Formula, Symmetry, Case, Theory, Remark, Result, measured
RbVBr6, F-43m, +3% uniaxial strain along [001], GGA-PBEsol, doubtful: the gap is so narrow that the bands may be crossed or inverted, calculated smallest direct gap 0.154 eV, -
Al₂CrNb₃C₂, P3m1, -, MS0, -, formation energy -0.35 eV per atom, -
CsLaCdTe3, Cmcm, -0.75% uniaxial strain along [100], HSE06 hybrid DFT, -, lattice constant a 4.652 Å; lattice constant b 17.27 Å; lattice constant c 12.27 Å; density 5.167 g/cm³; mean distance to the nearest neighbour 3.083 Å; shortest distance from Cd to its first shell of neighbours 2.812 Å, "CsLaCdTe3 (Cmcm): a = 4.639, b = 16.702, c = 12.168 Å (293 K, diffraction, on the paper's own axes); unstrained CsLaCdTe3 (orthorhombic, Cmcm): density 5.404 g/cm³ (calculated from X-ray cell)"
ordered Cd₀.₇₅Zn₀.₂₅S₀.₅Te₀.₅, R3m, biaxially strained by +1% in the (0001) plane, TASK, -, calculated band gap 1.45 eV, -
MgHg2Be2Te5, R3m, at 2 GPa, PET-MAD-S 1.6 (machine-learned potential), -, volume 28.6 Å³ per atom, -
Zr8C4O, P-4m2, -, GGA-PBEsol, -, volume 15.4 Å³ per atom, -
rhombohedral BN, -, -, r²SCAN+rVV10, -, volume 8.8 Å³ per atom, BN (F-43m): volume 5.91 Å³/atom (diffraction)
ordered Mg₀.₅Zn₀.₅SnSb₂, I4̄, -, r²SCAN+rVV10, -, calculated band gap 0.46 eV, -